compound; symmetry; system; measured; method; remark; highest Γ-point phonon frequency [1/cm]
cubic scandium(III) fluoride; -; -; highest zone-centre phonon 520 cm⁻¹ (powder, infrared absorption band); PET-MAD-S 1.6 (machine-learned potential); without LO-TO splitting; 462
TiNbCo₃Al₃; P4̄m2, No. 115; -; -; PET-OMat-S (machine-learned potential); without LO-TO splitting; 405
HfZrS₂Se₂; P3̄m1, No. 164; +1% strain applied along the [11̄00] axis; -; MACE-MPA-0+D3(BJ) (machine-learned potential); without LO-TO splitting; 311
CdIn₂HfO₆; P6̄m2, No. 187; -; -; SevenNet-l3i5 (machine-learned potential); without LO-TO splitting; 670
rock-salt TaC; Fm-3m; -0.8% biaxial strain in the (001) plane; -; PBE; without LO-TO splitting; 566
2H-copper(I) gallium oxide; -; -; CuGaO2 (rhombohedral delafossite, R-3m): highest zone-centre phonon 729 cm⁻¹ (Raman spectroscopy); PBEsol; without LO-TO splitting; 749
ordered ZnSe₀.₅Te₀.₅; R3m, No. 160; biaxially strained by -2% in the (0001) plane; -; PET-MAD-S 1.6 (machine-learned potential); without LO-TO splitting; 213
WAsBr; -; nanosheet, under an in-plane biaxial strain of +1%; -; PET-OMAD-S (machine-learned potential); without LO-TO splitting; 254
AlCoO3; Pm-3m; -; -; SevenNet-l3i5 (machine-learned potential); without LO-TO splitting; 666
SbInSe₂Te; R3m, No. 160; -; -; PET-OMAD-S+D3(BJ) (machine-learned potential); without LO-TO splitting; 192
ordered TiSi₀.₅Ge₀.₅; C2/m, No. 12; biaxially strained by +1.2% in the (001) plane; -; PET-MAD-S 1.6 (machine-learned potential); without LO-TO splitting; 365
Rb₃NaLi₄S₄; P4̄3m, No. 215; -; -; PET-OMAD-S+D3(BJ) (machine-learned potential); without LO-TO splitting; 272